Calculated properties

Nb3Cr2 [P4/mmm], in the W3Cr2 lattice
functional: mBEEF
calculated energy gap: 0.00 eV

Fe3Pd4Si [I4/mmm]
functional: r2SCAN
remark: not the ground state; doubtful: the run may have ended in a false, metastable or unconverged electronic or spin state
ΔHf: -0.15 eV atom⁻¹

Li2ZnSiO4 [C2/m]
functional: MACE-MPA-0 (machine-learned potential)
bulk modulus K: 85 GPa

Rb4SiO4 [P-1], ε_[100] = -2%, uniaxial
functional: PBEsol
energy relative to the unstrained structure: 1.124 meV per atom
σ (uniaxial, tension positive): -0.779 GPa

ordered Al0.2Sc0.8N [I4/m]
functional: PBEsol
ΔHf: -1.87 eV atom⁻¹

Ba2CuAgSb2 [P-6m2], ε_[11-20] = +2%, uniaxial
functional: B3PW91
calculated smallest valence-to-conduction band gap at the same k-point: 1.286 eV

TiCo6Si5 [Cmmm], pressurized to 6 GPa
functional: PBEsol+DMFT
largest persistent d-electron local moment in the paramagnet: 0.202 μ_B
largest instantaneous d-shell magnetic moment: 1.584 μ_B
QP mass enhancement: 1.363

Cu2GeTe3 [Immm]
functional: PBEsol
ΔHf: 0.00 eV atom⁻¹
experiment: Cu2GeTe3 (phase not stated): formation enthalpy = -92 kJ/mol (298 K, EMF)

rhombohedral Bi2Se3 [R-3m]
functional: GFN1-xTB (tight binding)
volume: 25.7 A^3/atom
experiment: volume = 28.38 Å³/atom (diffraction)

HfNbPtS6 [P3m1], -3% biaxial strain in the (0001) plane
functional: r2SCAN+D3(BJ)
unit-cell parameter a: 3.408 Å
unit cell dimension c: 17.32 Å
crystal density: 6.281 g/cm3
average distance from each atom to its closest neighbor: 2.443 Å
shortest Nb–neighbor distance in the first coordination shell: 2.478 Å
longest Nb–X distance (X = first-shell neighbor): 2.479 Å

rock-salt NpTe
functional: PBEsol
density of states N(E) averaged over approximately EF ± 0.2 eV: 4.145 states/eV per atom
avg. Fermi velocity vF: 0.871 10⁵ m/s
spin polarization P close to the Fermi level: 89.06 %
arithmetic mean of the Voigt and Reuss shear moduli: 31.08 GPa
polycrystalline Young's modulus (Hill): 81.09 GPa
elastic tensor component C11: 206.3 GPa

AgF2H [R-3m], pressurized to 4 GPa
functional: PBEsol
volume: 11.0 A^3/atom